Calculated properties

PBEsol gives copper gallium sulfide (Cc, monoclinic) (remark: doubtful: it relaxed to a cell whose proportions differ from the given one's by over 8%) a Debye temperature from elastic constants of 368.4 K. When CuGaS2 (I-42d) is measured, the Debye temperature is 356 K (single crystal).
SevenNet-0 (machine-learned potential) predicts that Sn5S2Te3 (Cm, monoclinic) (-1% biaxial strain parallel to (001)) (remark: doubtful: it relaxed to a cell whose proportions differ from the given one's by over 8%) has a total energy per atom referenced to zero strain of -3.713 meV/atom and a half-trace of the in-plane stress tensor (compression negative) of -0.455 GPa.
HSE06 predicts that AlB2-type tantalum diboride (P6/mmm, hexagonal) has an atomic volume of 9.1 Å^3/atom. Measurements on it find a volume of 8.90 Å³/atom (diffraction).
sX-LDA predicts that double perovskite Cs2NaScBr6 has a computed minimum direct energy gap of 4.351 eV.
r2SCAN gives ScHfZn4 (P4/mmm, tetragonal) a mass density of 8.104 g cm⁻³, a ⟨d_NN⟩ of 2.721 angstrom, an a-axis lattice constant of 3.009 angstrom, a cell length c of 10.98 angstrom and a Zn-site bond length averaged over the 10 nearest neighbours of 2.814 angstrom.
PBEsol gives Al6N5As (P31m) an atomic volume of 11.9 Å^3/atom.
LDA predicts that C4F12P2 (P-1, triclinic) (at p = 1 GPa) has a computed VBM–CBM gap of 3.79 eV.
HSE06 predicts that titanium nitride (P-62m, hexagonal) (fixed TiO cell) has a DOS within ~0.2 eV of E_F of 0.303 states/eV per atom.
rSCAN gives CaNb2Ir2 (I4/mmm, tetragonal) an atomic volume of 20.6 Å^3/atom.
MACE-MPA-0 (machine-learned potential) predicts that Zr3Te (P4/mmm, tetragonal) has a formation energy per atom of 0.14 eV atom⁻¹.
r2SCAN+rVV10 predicts that SrCoO2 (P3121, trigonal) has a magnetic moment of 0.75 Bohr magnetons per atom.
rev-vdW-DF2 gives MnCoS2 (P-4m2) a formation energy per atom of -0.65 eV atom⁻¹.
PBEsol predicts that NaLaAuSb (F-43m, cubic) (fixed NaLaAuBi cell) (remark: without LO-TO splitting) has a maximum zone-center phonon frequency (no LO-TO splitting) of 156 cm-1.
PBEsol gives MgZn2In2O6 (R3m, rhombohedral) (+2% biaxial strain parallel to (11-20)) a computed minimum direct energy gap of 0.894 eV.
PBEsol+U+SOC gives normal spinel zinc orthostannate (Fd-3m, cubic) (fixed Zn2PbO4 cell) a lowest zone-center optical phonon frequency (negative if imaginary) of 99.24 cm-1.
HSE06 gives GaAl2PSb2 (P3m1, trigonal) (+1.2% biaxial strain parallel to (0001)) a computed VBM–CBM gap of 0.18 eV.
LDA predicts that HfTiSi (P4/nmm) (+1.6% uniaxial strain along [110]) has a DOS within ~0.2 eV of E_F of 0.797 states/eV per atom, a total energy per atom referenced to zero strain of 2.727 meV/atom and a uniaxial stress (tension positive) of 3.585 GPa.
PBEsol gives iron mononitride (I4/mmm, tetragonal) a magnetic moment of 0.00 Bohr magnetons per atom.
MACE-MPA-0 (machine-learned potential) predicts that CuPt3Al8 (Pm-3m, cubic) has a speed of sound (longitudinal, polycrystalline) of 4.906 km s⁻¹, a polycrystalline transverse sound velocity of 2.429 km s⁻¹ and a Debye temperature from elastic constants of 315.3 K.
vdW-DF3-opt1 gives MoRh2Cu (I4/mmm) a DOS within ~0.4 eV of E_F of 0.647 states/eV per atom.
r2SCAN predicts that Au (Fm-3m) has an atomic volume of 17.5 Å^3/atom. Experimentally, it has a volume of 16.96 Å³/atom (diffraction).
PBEsol gives LaLu2Ga2 (I4/mmm, tetragonal) a DOS within ~0.2 eV of E_F of 0.685 states/eV per atom, a modulus of rigidity (Hill average) of 34.16 GPa, a Young's modulus (Voigt–Reuss–Hill average) of 86.63 GPa, a C11 of 86.27 GPa, a C12 of 52.48 GPa and a C13 of 39.72 GPa.
r2SCAN predicts that RbLiZnO2 (P3m1, trigonal) (fixed KLiZnO2 cell) has a ⟨d_NN⟩ of 2.106 angstrom and a Rb-site bond length averaged over the 18 nearest neighbours of 3.084 angstrom.
r2SCAN predicts that Ti2W (Cmcm, orthorhombic) has a formation energy per atom of 0.12 eV atom⁻¹.